First-principles data

YbSi3 (I4/mmm), (100) surface by DFT-r2SCAN -> surface energy per unit area 0.9 J/m2
monoclinic In2Sn5Bi2(100) slab (#12) by RPBE (remark: relaxed again to an a axis 22% longer than its try's) -> OH adsorption energy using the revised PBE functional of Hammer, Hansen and Nørskov 0.43 eV
Li5Nb6O18 (P1) by DFT-HSE06 -> calculated E_gap 4.4 eV
ZrO2 (Pca21) by r2SCAN for the defects, against the other code's G0W0 band edges -> p-type doping limit above the G0W0 VBM 1.39 eV, depth of the n-type pinning level below the G₀W₀ quasiparticle CBM 0.06 eV
rhombohedral La3Cu2(3-1-21) slab (#148) by DFT-r2SCAN -> work function φ 3.0 eV
chalcopyrite InGaP2 (I-42d) by G0W0 with spin-orbit coupling -> calculated E_gap 2.0 eV [experiment: InGaP2 (alloy, F-43m): band gap 1.9 eV (295 K)]
Lu2CoAl3 (P63/mmc) by DFT-r2SCAN -> volume 18 Å^3/atom
triclinic Ca16Sn15AsO48 (#2) by DFT-r2SCAN -> max. atomic moment 0.16 Bohr magnetons, magnetization 0.00 T, energetic preference for ferromagnetism over the lowest-lying alternative ordering -6 meV per magnetic atom
trigonal Mg5Nb4O15 (#165) by DFT-HSE06 -> calculated E_gap 3.8 eV
cubic Ba4GeP4 (#218) by DFT-HSE06 -> calculated Eg (direct) 1.68 eV
monoclinic PbBiO(AsO4) (#12), (110) facet by DFT-r2SCAN -> surface energy per unit area 0.3 J/m2
monoclinic CuCdGaS3 (#8) by DFT-r2SCAN -> G 28 GPa, tensile modulus 74 GPa
Nb3Rh (Pm-3n) by DFT-r2SCAN -> compression modulus 214 GPa
orthorhombic Ca3Co2O7 (#36) by DFT-r2SCAN -> compression modulus 158 GPa
BaRuGa3 (Pm-3m), (310) surface by DFT-r2SCAN -> surface energy per unit area 1.1 J/m2
monoclinic Na2Sn3I8 (#12) by r2SCAN+rVV10 -> compression modulus 17 GPa
hexagonal CaCu2Al3 (#191) by r2SCAN, from the Fermi surface -> mean intraband plasma frequency 5.51 eV
orthorhombic K3OCl (#62) by r2SCAN+rVV10 -> compression modulus 25 GPa
monoclinic MnPdTe4 (#12) by r2SCAN+rVV10 -> interlayer sliding barrier 8.37 meV/Å², interlayer sliding barrier (at the harder gap if there are two) 8.37 meV/Å²
monoclinic Co2(PO4)F (#9) by r2SCAN+U -> crystallographic density Dx 4.33 g cm⁻³
Sr3Sn2O7 (Cmcm) by DFT-r2SCAN -> volume 14 Å^3/atom [experiment: volume 14.12 Å³/atom (diffraction)]
monoclinic Ca5CdO6 (#12) by DFT-HSE06 -> calculated E_gap 4.8 eV
NaHg3 (P63/mmc) by DFT-r2SCAN -> formation energy per atom -0.2 eV/atom
trigonal Hf6CN2 (#162), V_C×, C-rich by DFT-r2SCAN -> formation enthalpy 2.3 eV